HfZrO4 (space group P21); r2SCAN; shear modulus 113 GPa; Young's modulus 287 GPa
Ta3PdH3 (space group #123); PBE; density 14.40 g/cm³; energy above competing phases 54 meV/atom; cohesive energy 5.14 eV/atom; states at Fermi level 0.32 per eV per atom
chromium sesquioxide (space group #155); r2SCAN+U; theoretical least direct gap 2.59 eV; vs experiment: Cr2O3 (corundum, R-3c): smallest direct gap = 3.2 eV (film, 300 K, UV-Vis-IR absorption)
AgPbSbSe3 (space group #8); r2SCAN+rVV10; energy of formation -0.4 eV/atom